Calculated properties

DFT (LDA) run on tetragonal GaInN2 (gallium indium nitride) [P4/mmm], pressure: 3 GPa (remark: doubtful) finished: density of states within about 0.2 eV of the Fermi level = 0.099 states/eV per atom
DFT (PBE) run on tetragonal Cu-Co-Pt-Ni compound Cu4CoPtNi2 [P4mm] finished: volume = 12.0 Å³/atom
LAK run on cubic gallium mononitride, pressure: 1.5 GPa finished: volume = 11.7 Å³/atom [observed: GaN (P63mc) at ambient pressure: volume 11.52 Å³/atom (diffraction)]
revPBE+D3(BJ) run on Laves phase CsBi2 [Fd-3m] (remark: doubtful: it includes the strain energy of another functional's geometry) finished: formation energy = -0.25 eV/atom
DFT (PBEsol) run on WMo3O12 (tungsten molybdenum oxide), free-standing 2D crystal, uniaxial strain ε_yy = +1%, y in-plane and ⊥ shortest lattice vector finished: energy relative to the unstrained cell = 0.757 meV/atom, uniaxial stress, positive in tension = 1.929 N/m
DFT (PBEsol) run on HfSi2C3 [P63mc] finished: electron effective mass = 0.66 m_e
DFT (PBEsol) run on ZrTiN2 [C2/m], -4.5% uniaxial strain along [001] finished: density of states within about 0.4 eV of the Fermi level = 0.372 states/eV per atom, energy relative to the unstrained cell = 27.81 meV/atom, uniaxial stress, positive in tension = -18.87 GPa
MACE-MPA-0 (machine-learned potential) run on tetragonal lithium metathioborate [I-42d] finished: shear modulus (Hill average) = 39.09 GPa, Young's modulus (Hill average) = 100.8 GPa, elastic constant C11 = 140.9 GPa, elastic constant C12 = 44.38 GPa, elastic constant C13 = 63.54 GPa, elastic constant C33 = 97.51 GPa
DFT (PBEsol) run on BiSbSe3, free-standing 2D crystal (remark: doubtful) finished: electron affinity = 5.06 eV
PBE+D3(BJ) run on trigonal Te [P3121], +1.2% biaxial strain in the (0001) plane (remark: without LO-TO splitting) finished: highest zone-center phonon = 128 cm-1 [observed: unstrained Te (P3221): highest zone-centre phonon 142 cm⁻¹ (Raman)]
HSE06@PBE run on orthorhombic In2AlP2As [Imm2] finished: computed band gap = 1.82 eV
GLLB-SC run on trigonal Zn3S2Se [P3m1], (11-20)-plane biaxial strain: +1.2% finished: hole mass (harmonic mean over directions) = 0.395 m_e
DFT (PBE) run on CdZn3O4 [Cm] (remark: doubtful: it includes the strain energy of another functional's geometry) finished: formation energy = -1.28 eV/atom
hybrid DFT (HSE06) run on trigonal In4Se3S [P-3m1], P-3m1 site ordering, fraction of unlike pairs = 0% (remark: doubtful: it includes the strain energy of another functional's geometry) finished: energy relative to the P3m1 order = -0.193 meV/atom
DFT (PBEsol) run on tetragonal AlGa2P3 (aluminum gallium phosphide) [I-4m2], (001)-plane biaxial strain: +3% (remark: without LO-TO splitting) finished: highest zone-center phonon = 422 cm-1
DFT (PBE) run on Zr5Ge3 [P63/mcm], +2% uniaxial strain along [0001] (remark: doubtful) finished: energy relative to the unstrained cell = 5.201 meV/atom
DFT (PBE) run on cubic indium(II) sulfide [Fm-3m] finished: density = 5.291 g/cm³, mean distance to the nearest neighbour = 2.846 Å, lattice constant a = 5.692 Å, mean distance from the S site to its 6 nearest neighbours = 2.846 Å [observed: InS (Pnnm): density 5.18 g/cm³]
DFT (PBEsol) run on manganese metatitanate-II (remark: doubtful) finished: hole mass (harmonic mean over directions) = 4.332 m_e
DFT (PBE) run on rhombohedral YIn2GaO6 (yttrium indium gallium oxide) [R3], [1-100] axis strained uniaxially by +1% finished: mean transverse strain = -0.354 %
r2SCAN+D3(BJ) run on trigonal elemental sulfur [P3221] (remark: without LO-TO splitting) finished: highest zone-center phonon = 483 cm-1 [observed: S (orthorhombic (rhombic), Fddd): highest zone-centre phonon 473 cm⁻¹ (polycrystal, 300 K, Raman-active Ag internal mode, Raman scattering)]
DFT (PBE) run on tetragonal lead zirconate titanate 50/50 [P4/mmm] (remark: doubtful: it includes the strain energy of another functional's geometry) finished: formation energy = -2.36 eV/atom
MACE-MPA-0 (machine-learned potential) run on orthorhombic Co-Pt-Pd-Ni compound Co2Pt3PdNi2 [Pmm2] finished: volume = 13.5 Å³/atom
DFT (r2SCAN) run on orthorhombic Mg3SeTe2 [Imm2], +2.25% (010) biaxial strain, out-of-plane dimension fixed finished: lowest optical phonon at the zone centre (negative if imaginary) = 58.63 cm⁻¹
PBE+D3(BJ) run on hexagonal GaBNP [P-6m2] finished: volume = 14.9 Å³/atom
DFT (r2SCAN) run on In2GaAl2Sb5 [Cm], -4.5% biaxial strain in the (001) plane finished: hole mass (harmonic mean over directions) = 0.137 m_e, energy relative to the unstrained cell = 38.71 meV/atom, mean in-plane stress, positive in tension = -4.525 GPa
CHGNet 0.3.0 (machine-learned potential) run on tetragonal TiVO4 (titanium vanadium oxide) [I-4m2] finished: lowest optical phonon at the zone centre (negative if imaginary) = 71.47 cm⁻¹
optB88-vdW run on KCo2In9 [P6/mmm] finished: density of states within about 0.4 eV of the Fermi level = 0.389 states/eV per atom
PBE+U run on orthorhombic GeSi3O8 [Cmmm] finished: computed band gap = 3.92 eV
SevenNet-0 (machine-learned potential) run on SnSi3C4 [R3m] finished: lowest optical phonon at the zone centre (negative if imaginary) = 41.56 cm⁻¹
DFT (PBEsol) run on tetragonal KLaHf2O6 (potassium lanthanum hafnium oxide) [I-42m] (remark: doubtful) finished: electron effective mass = 1.71 m_e
mBJ run on tetragonal LiZnPSe4 [I-4], fixed LiZnPS4 cell finished: electron effective mass = 0.77 m_e
PET-OMAD-S (machine-learned potential) run on monoclinic Pb2Hg2SeTe3 [Cm] finished: volume = 33.9 Å³/atom